DFT results

| crystal | space group | case | method | remark | result | expt. |
|---|---|---|---|---|---|---|
| NiSe | P42/mmc | - | GGA-PBEsol | - | volume 18.1 Å^3/atom | NiSe (P63/mmc): volume 15.51 Å³/atom (diffraction) |
| ZrTe2 | Pa-3 | - | r2SCAN+rVV10 | - | volume 30.2 Å^3/atom | - |
| HfTaPd2Si4 | Pm, No. 6 | +2% equibiaxial strain in (100) | GGA-PBE | - | DOS within ~0.2 eV of E_F 0.303 states/eV per atom; energy difference ΔE with respect to the unstrained lattice 7.895 meV/atom; average in-plane normal stress (+ tensile, − compressive) 3.846 GPa | - |
| cubic perovskite strontium hafnate | - | - | LDA | without LO-TO splitting | highest phonon wavenumber at q = 0 (without LO–TO splitting) 622 1/cm | - |
| CoNiSi2 | Pmm2 | - | GGA-PBE | - | density 6.300 g/cm³; mean NN distance 2.355 Å; lattice constant a 2.892 Å; cell parameter along the b axis 3.339 Å; cell length c 4.744 Å; mean Si-site bond distance (CN = 6) 2.367 Å | - |
| Sr2LaFe4O8 | Cmmm, No. 65 | - | r²SCAN | - | net spin moment 0.06 Bohr magnetons per atom | - |
| RbAlSiO4 | P63, No. 173 | ε_[11-20] = -3%, uniaxial | PET-OMAD-S+D3(BJ) (machine-learned potential) | - | energy difference ΔE with respect to the unstrained lattice 3.449 meV/atom; stress along the uniaxial loading direction (positive for tension) -2.354 GPa | - |
| PbGeO4 | Pmn21, No. 31 | - | GGA-PBEsol | - | formation energy per atom -1.26 eV/atom | - |
| NbSn2S5Se | P3m1, No. 156 | - | r2SCAN+D3(BJ) | - | volume 22.2 Å^3/atom | - |
| Hf2WNb2N5 | Immm, No. 71 | - | LAK | - | DOS within ~0.2 eV of E_F 0.389 states/eV per atom | - |
| SrHfSb2Te2 | P4mm, No. 99 | - | PET-OMat-S (machine-learned potential) | - | Hill shear modulus 22.21 GPa; E_VRH 57.27 GPa; single-crystal elastic constant C11 72.83 GPa; single-crystal elastic constant C12 51.88 GPa; single-crystal elastic constant C13 21.75 GPa; single-crystal elastic constant C33 74.80 GPa | - |
| Al7P3As2Sb2 | R3m, No. 160 | - | revTPSS | doubtful: it includes the strain energy of another functional's geometry | formation energy per atom -0.35 eV/atom | - |
| PtNiTe2 | R3m, No. 160 | +2.25% equibiaxial strain in (0001) | r2SCAN+rVV10 | - | DOS within ~0.2 eV of E_F 0.509 states/eV per atom; average v_F 7.082 10⁵ m/s | - |
| CuInF4 | C2/m, No. 12 | -0.8% equibiaxial strain in (001) | r²SCAN | doubtful: the gap is so narrow that the bands may be crossed or inverted | calculated direct gap E_g,dir 0.183 eV | - |
| NbPb2 | P6222, No. 180 | - | PET-MAD-S 1.6 (machine-learned potential) | - | K_0 92 GPa | - |
| Zn6S5Se | P3m1, No. 156 | -2% equibiaxial strain in (0001) | GGA-PBEsol | - | calculated energy band gap 1.50 eV | - |
| Ni (nickel) | - | - | GGA-PBEsol | - | volume 10.4 Å^3/atom | volume 10.94 Å³/atom (293 K, diffraction) |
| LaB5C | P4mm | - | GGA-PBE | - | formation energy per atom -0.34 eV/atom | - |
| ordered In1.5Al0.5O3 | R3, No. 146 | [11-20]–[0001] shear strain: +1.5% | GGA-PBE | - | mean NN distance 2.014 Å; distance from indium to the closest atom in its first coordination shell 2.124 Å; longest In bond length in the first coordination shell 2.324 Å | - |
| Pb3STe2 | Cmcm, No. 63 | - | GGA-PBEsol | - | density 8.121 g/cm³; mean NN distance 3.017 Å; lattice constant a 6.296 Å; cell parameter along the b axis 18.72 Å; cell length c 6.306 Å | - |
| WMoC2 | P63/mmc | +1.5% biaxial strain in the (0001) plane, other dimensions held | LDA | - | DOS within ~0.2 eV of E_F 0.313 states/eV per atom | - |
| B2 PtAl | Pm-3m | - | GGA-PBEsol | without LO-TO splitting | highest phonon wavenumber at q = 0 (without LO–TO splitting) 226 1/cm | - |
| CsCu2Br3 | Cmcm, No. 63 | -3.6% equibiaxial strain in (001) | GGA-PBE | without LO-TO splitting | highest phonon wavenumber at q = 0 (without LO–TO splitting) 198 1/cm | - |
| Ba2ZrTiO6 | P4/mmm, No. 123 | - | GGA-PBEsol | - | calculated energy band gap 2.28 eV | Ba2ZrTiO6 (alloy, Pm-3m): band gap 3.3 eV (diffuse reflectance) |
| HfZr2N3 | P2/m | - | MACE-MPA-0 (machine-learned potential) | - | volume 12.0 Å^3/atom | - |
| TiGeO4 | Pnc2, No. 30 | - | GGA-PBEsol | - | formation energy per atom -2.42 eV/atom | - |
| W3MoS3Se5 | P3m1, No. 156 | ε_[11-20] = -2%, uniaxial | GGA-PBE | - | calculated direct gap E_g,dir 1.339 eV | - |
| YGa3O6 | R3 | -1% biaxial strain in the (0001) plane | GFN1-xTB (tight binding) | - | energy difference ΔE with respect to the unstrained lattice 1.682 meV/atom; average in-plane normal stress (+ tensile, − compressive) -2.774 GPa | - |
| Cs2AuBiI6 | P4/mmm, No. 123 | - | MACE-MPA-0 (machine-learned potential) | - | volume 47.3 Å^3/atom | - |
| ZrTi3O8 | Cm | - | r²SCAN | - | volume 12.6 Å^3/atom | - |
| BiSbO4 | P-4m2 | at 10 GPa | GGA-PBEsol | - | lattice constant a 3.604 Å; cell length c 5.533 Å; density 9.118 g/cm³; mean NN distance 2.176 Å; distance from antimony to the closest atom in its first coordination shell 2.082 Å; longest Sb bond length in the first coordination shell 2.082 Å | - |
| TiMo3N4 | P2/m, No. 10 | (001) in-plane biaxial strain of +1.6%, no out-of-plane cell relaxation | optB88-vdW | - | DOS within ~0.2 eV of E_F 0.454 states/eV per atom | - |